PW91 gives a 2D form of SnSe (tin selenide) (under an in-plane biaxial strain of +2%) an electron effective mass of 0.18 electron masses.

PET-OMAD-S (machine-learned potential) gives Co2PtPdSi2 (P-4m2) a volume of 13 Å³ per atom.

DFT-PBE predicts that a 2D form of ordered MoS1.5Se0.5 (remark: doubtful) has a hole mass (harmonic mean over directions) of 0.611 m_e.

PW91 predicts that AlBAsSb (R3m, rhombohedral) has a density of states within about 0.2 eV of the Fermi level of 0.164 states/eV per atom and a mean Fermi velocity of 3.811 10⁵ m/s.

DFT (r2SCAN) gives Ba3NAs (Pm-3m, cubic) (-0.5% [111] uniaxial strain) (remark: without LO-TO splitting) a highest zone-center phonon of 118 cm⁻¹.

AM05 predicts that Cu3Au-type Mg3In has a density of states within about 0.2 eV of the Fermi level of 0.393 states/eV per atom and a mean Fermi velocity of 10.53 10⁵ m/s.

Experiment gives ZrO2 (phase not stated) a band gap of 5.8 eV (gate oxide). RPBE predicts that anatase-type zirconia has a calculated band gap of 4.0 eV.

mBJ gives KNbS3 (R3m, rhombohedral) an electron effective mass of 0.48 electron masses.

RPBE gives a sheet of SnSeS (remark: doubtful) an ionization energy of 6.4 eV.

DFT (LDA) gives GaAlBN3 (Cm, monoclinic) (at 4 GPa) a volume of 9 Å³ per atom.

In experiments on LaMn2Si2 (I4/mmm), the saturation moment per atom is 0.616 μB (ThCr2Si2 type, powder, 4.2 K, at 20 kOe, Faraday method). DFT-PBEsol predicts that LaMn2Si2 (I4/mmm) has a magnetic moment of 0.7 μB per atom.

As measured, Ba2OTe (P4/nmm) has a volume of 31.49 Å³/atom (200 K, diffraction). SevenNet-0 (machine-learned potential) predicts that Ba2OTe (P3m1, trigonal) has a volume of 41 Å³ per atom.

DFT (LDA) gives ordered SnS0.75Se1.25 (P3m1, trigonal) a density of states within about 0.4 eV of the Fermi level of 0.400 states/eV per atom.

DFT-PBE predicts that a 2D form of ordered Hf0.5Ti0.5Se2 has a calculated band gap of 0.0 eV.

DFT-PBEsol predicts that Cu3Ag3Sn2 (Pmm2, orthorhombic) ((001) biaxial strain, ε = +2%) (remark: doubtful) has an energy relative to the unstrained cell of 4.275 meV/atom.

PBEsol+SOC gives a 2D form of PbO (lead(II) oxide) (under an in-plane biaxial strain of -2%) a calculated smallest direct gap of 2.745 eV.

DFT (LDA) gives AlB3N2P2 (P3m1, trigonal) a density of states within about 0.2 eV of the Fermi level of 0.163 states/eV per atom.

DFT (LDA) predicts that a 2D form of GaSe (gallium selenide) (under an in-plane biaxial strain of +2%) has an electron affinity of 4.3 eV.

DFT (LDA) gives ordered NiSi0.25Ge0.75 (P2_1/m, monoclinic) ((010) biaxial strain, ε = +0.8%) a volume of 13 Å³ per atom.

DFT-PBE predicts that GaAlO3 (Cm, monoclinic) ((010) biaxial strain, ε = -3%) has a longest distance from O to its first shell of neighbours of 2.101 Å and a strain normal to the (010) plane of 1.787 %.

DFT-PBEsol gives a 2D form of CoNiO4 (+2% uniaxial strain along the shortest lattice vector, other dimensions fixed) a magnetic moment of 0.2 μB per atom.

DFT (r2SCAN) predicts that ordered SnHf0.5Ti0.5O3 (Amm2, orthorhombic) has a hole mass (harmonic mean over directions) of 0.519 m_e.

DFT (LDA) predicts that ordered Ga0.5Sc0.5N (P-4m2, tetragonal) has a volume of 13 Å³ per atom.

DFT (r2SCAN) predicts that defect pyrochlore silver tantalate (+2.4% biaxial strain in (110), no Poisson relaxation) has a mean in-plane stress, positive in tension of 7.310 GPa.

PET-OMat-S (machine-learned potential) gives AuCuSn8 (C222, orthorhombic) (remark: without LO-TO splitting) a highest zone-center phonon of 151 cm⁻¹.

SevenNet-0 (machine-learned potential) gives wurtzite GaSb (P63mc) (-0.5% uniaxial strain along [11-20]) an energy relative to the unstrained cell of 0.107 meV/atom and a uniaxial stress, positive in tension of -0.226 GPa.

DFT (r2SCAN) predicts that In2PSb (P-4m2) has a bulk modulus of 54 GPa.

PET-MAD-S 1.6 (machine-learned potential) gives KAg2PS4 (I-42m, tetragonal) (+3% biaxial strain in (100), no Poisson relaxation) an energy relative to the unstrained cell of 9.865 meV/atom and a mean in-plane stress, positive in tension of 2.092 GPa.

DFT-PBE gives Sm2Ru15Co2 (R-3m, rhombohedral) a lattice constant a of 8.959 Å and a lattice constant c of 12.87 Å.

DFT-PBEsol predicts that ZrSiO4 (Pnc2) (on the lattice of ZrTiO4) has a calculated smallest direct gap of 3.136 eV.

DFT-PBE predicts that Sn3Ge2 (P4/mbm) has a formation energy of 0.2 eV per atom.

MACE-MPA-0 (machine-learned potential) gives Al3NP2 (C222) (+2% uniaxial strain along [100]) a volume of 17 Å³ per atom.